r²SCAN predicts that cubic strontium disilicide has a ΔEf of -0.43 eV atom⁻¹. In experiments on SrSi2 (I41/amd), the formation enthalpy is -120.9 kJ/mol (298 K, Knudsen effusion mass spectrometry and weight loss).

rev-vdW-DF2 gives a (110) slab of Zr₄TaC₅ (space group I4/mmm, no. 139) (6.9 Å slab) a WF of 4.01 eV.

PET-OMat-S (machine-learned potential) gives B32 LiZn a ΔEf of -0.23 eV atom⁻¹.

GGA-PBE gives a (112̄0) slab of Ga₂NAs (space group P3m1, no. 156) (5.4 Å slab) a γ_surf of 0.29 J/m².

r²SCAN predicts that ThGeTe (space group I4/mmm, no. 139) (remark: doubtful) has an electronic density of states near the Fermi level (within about 0.4 eV) of 0.202 states/eV per atom.

GGA-PBEsol gives a (110) slab of α-tungsten disilicide (11.3 Å slab) a γ_surf of 2.56 J/m².

GGA-PBEsol predicts that a (112̄0) slab of wurtzite cadmium sulfide (space group P6₃mc, no. 186) (4.1 Å slab) has an E_vac − E_VBM of 6.16 eV. In experiments on CdS (P63mc), the ionisation energy is 7.26 eV (photoemission).

GGA-PBE predicts that a (100) slab of NbRuAl₂ (space group I4̄m2, no. 119) (3.9 Å slab) has an electronic density of states near the Fermi level (within about 0.2 eV) of 0.938 states/eV per atom.

HSE gives a (010)-oriented film of SrCaH₄ (ca. 14 Å thick, in the ordered crystal's own setting) a conduction band minimum below the vacuum level of 1.00 eV.

HSE06@PBE predicts that a (112̄0) slab of Cs₂HF (space group R3̄m, no. 166) (8.6 Å slab) has a computed Eg of 3.12 eV.

GGA-PBEsol gives a (100) slab of Co₃Pd (space group Imm2, no. 44) (3.9 Å slab) a γ_surf of 2.51 J/m².

PET-OMat-S (machine-learned potential) gives In₂GaAlSbAs₃ (space group Pmm2, no. 25) a mean atomic volume of 28.0 A^3/atom.

TPSS gives cesium tin(IV) iodide double perovskite (remark: doubtful: it includes the strain energy of another functional's geometry) a ΔEf of -1.03 eV atom⁻¹.

GGA-PBEsol gives a (110) slab of MgZnO₂ (space group P4/mmm, no. 123) (6.4 Å slab) a γ_surf of 0.86 J/m².

r²SCAN gives the (101) surface of CaFe2P2 (space group I4/mmm) (7.1 Å film) (remark: doubtful: it includes the strain energy of another functional's geometry) a γ_surf of 1.86 J/m².

rSCAN gives a 2D sheet of Hf₂TiS₆ (space group C2/m, no. 12) (2 ML) a conduction band minimum below the vacuum level of 5.71 eV.

GGA-PBEsol predicts that TiNbMoSi₆ (space group P2, no. 3) has an electronic density of states near the Fermi level (within about 0.4 eV) of 0.332 states/eV per atom.

PBE+D3(BJ) predicts that a (010) slab of GeSiO₄ (space group Cmmm, no. 65) (6.1 Å slab) has a conduction band minimum below the vacuum level of 5.54 eV.

r²SCAN predicts that a neutral molybdenum vacancy (V_{Mo}) in TaMoS₃Se (space group P3m1, no. 156) (24 atoms per supercell) (remark: doubtful) has an electronic density of states near the Fermi level (within about 0.4 eV) of 0.651 states/eV per atom.

DFT-LDA gives a (001) slab of Na₃HF₂ (space group C2/m, no. 12) (19.0 Å slab) a γ_surf of 0.56 J/m².

DFT-LDA predicts that copper chromium disulfide (CuCrS₂) (space group R3m, no. 160) has a maximum site-projected spin moment of 3.101 μB. Measurements on it find an ordered moment of 2.37 μB (for Cr, by neutron diffraction).

DFT-LDA predicts that a sheet of MoSe2 has an E_vac − E_VBM of 5.57 eV.

r²SCAN predicts that a 2D sheet of 1T-SnSSe (3 ML) has a computed minimum direct band gap of 1.318 eV.

PBE+D3(BJ) gives a 2D sheet of InGaSSe (space group P3m1, no. 156) (2 ML) a me* of 0.17 m_e.

GGA-PBE predicts that a (001) slab of rutile rhodium dioxide (7.7 Å slab) has an electronic density of states near the Fermi level (within about 0.2 eV) of 0.895 states/eV per atom.

GGA-PBEsol predicts that a neutral O interstitial in Cu2Zn (space group I4/mmm) (27-atom cell, from the pure elements) has a formation enthalpy of 0.11 eV.

GGA-PBE gives a neutral Ge vacancy in W2MoGe2Si4 (space group Imm2) (27-atom cell) an average displacement of first-nearest-neighbor atoms away from the defect site of -0.025 Å and a greatest distance moved by any host atom of 0.168 Å.

Stillinger-Weber (force field) predicts that Zn6TeS2Se3 (space group C2) has a compression modulus of 77 GPa.

vdW-DF-cx predicts that a (110) slab of zincblende gallium nitride (space group F4̄3m, no. 216) (4.8 Å slab) (remark: doubtful: it includes the strain energy of another functional's geometry) has a γ_surf of 2.12 J/m².

r²SCAN gives a (100) slab of WGeSi (space group Ibam, no. 72) (8.0 Å slab) a WF of 4.57 eV.

GGA-PBE gives nitrogen at the oxygen position (N_{O}) (next to 1 Al) in AlYO₃ (space group P3m1, no. 156) (16.7% N substitution) a net magnetic moment of the simulation cell (spin only) of 1 μB and a maximum site-projected spin moment of 0.644 μB.

GGA-PBE predicts that a (100) slab of HInO₂ (space group Pmn2₁, no. 31) (8.2 Å slab) has a computed minimum direct band gap of 1.606 eV. In the lab, HInO2 (Pmn21) shows an optical gap of 3.7 eV (at an unstated temperature, by diffuse reflectance, on a powder).